First-principles data

* As8Te3 (R-3m), -1.5% biaxial strain in the (0001) plane: rev-vdW-DF2 electronic density of states near the Fermi level (within about 0.4 eV) 0.217 states/eV per atom, E(ε) − E(0) 3.781 meV atom⁻¹, mean in-plane stress (negative in compression) -1.528 GPa
* perovskite NiKF3 (Pm-3m): DFT-PBEsol (remark: doubtful) hole effective mass mh* harmonically averaged over directions 7.734 m_0
* C14H10In2Cl4O4 (P-1), on the lattice of C14H10Al2Cl4O4: vdW-DF3-opt2 computed band gap Eg 2.93 eV
* CdFeC2O6 (R-3), spins alternating (10-11) planes: DFT-r2SCAN theoretical density 4.544 g cm⁻³, average nearest-neighbor distance 1.465 Å
* AuCr2Se4 (Fd-3m), spins parallel: DFT-r2SCAN V/N 21.5 A^3/atom
* InSb (Pmna), +3% uniaxial strain along [001], other dimensions held: DFT-r2SCAN (remark: doubtful) E(ε) − E(0) 7.623 meV atom⁻¹
* AuUP2 (I4/mmm): OFR2 (remark: doubtful) maximum spin magnetic moment on a single atom 1.268 μ_B
* AlLaSe3 (Pm-3m): DFT-PBEsol electronic density of states near the Fermi level (within about 0.2 eV) 0.199 states/eV per atom, GH 37.07 GPa, E_Hill 95.34 GPa, C11 125.7 GPa, C12 48.53 GPa, C44 36.10 GPa
* Na2CsPSe4 (I-42m): PET-MAD-S 1.6+D3(BJ) (machine-learned potential) incompressibility 23 GPa
* ordered Mg0.5Zn0.5S (P1), P1 order: DFT-PBEsol ΔEf -1.10 eV/atom
* Bi2RuZr3Hf3 (P-62m): DFT-r2SCAN electronic density of states near the Fermi level (within about 0.2 eV) 0.872 states/eV per atom
* Cd4HgS2Te3 (R3m): DFT-PBEsol ΔEf -0.38 eV/atom
* C16H11BrO (P1): PBEsol+D3(BJ) computed direct gap Eg,dir 2.134 eV
* GaBAs2 (R3m): PET-OMat-S (machine-learned potential) GH 52.42 GPa, E_Hill 130.1 GPa, C11 150.9 GPa, C12 42.68 GPa, C13 44.27 GPa, C33 194.5 GPa
* Ga4AlNP4 (P1): AK13 electron band mass 0.41 m_0
* Zn3Pt12Cr (P4/mmm): HLE17 electronic density of states near the Fermi level (within about 0.4 eV) 0.868 states/eV per atom, spin polarization P close to the Fermi level 10.63 %, maximum spin magnetic moment on a single atom 3.879 μ_B
* Cu11Al (C2/m): PET-OMat-S (machine-learned potential) (remark: without LO-TO splitting) maximum zone-center phonon frequency (no LO-TO splitting) 292 1/cm
* Al2In4SbPAs4 (Cm): DFT-HSE06 theoretical density 4.950 g cm⁻³, average nearest-neighbor distance 2.516 Å, unit-cell edge length a 7.353 Å, lattice parameter b 12.71 Å, cell length c 7.351 Å, conventional unit-cell parameter β 109.5 °
* CoIrNb6 (I4/mmm), on the lattice of V6IrCo: DFT-PBEsol electronic density of states near the Fermi level (within about 0.2 eV) 0.767 states/eV per atom
* Pt7Ge (Fm-3m), -2% uniaxial strain along [110]: DFT-r2SCAN electronic density of states near the Fermi level (within about 0.2 eV) 1.027 states/eV per atom, E(ε) − E(0) 3.012 meV atom⁻¹, longitudinal stress in uniaxial tension (+) or compression (−) -3.817 GPa
* TiMn2Fe5 (I4/mmm): MS-PBEl (remark: doubtful) electronic density of states near the Fermi level (within about 0.2 eV) 0.753 states/eV per atom, spin polarization P close to the Fermi level 11.40 %, maximum spin magnetic moment on a single atom 1.845 μ_B
* MgAu4Ca5 (P4/mmm), +1.2% uniaxial strain along [001]: r²SCAN+D3(BJ) electronic density of states near the Fermi level (within about 0.2 eV) 0.661 states/eV per atom
* tetragonal TlS (I4/mcm): SCAN computed band gap Eg 0.80 eV; vs experiment: band gap = 0.94 eV (thermal gap from electrical transport)
* SnZr2La (Cmcm): DFT-r2SCAN incompressibility 66 GPa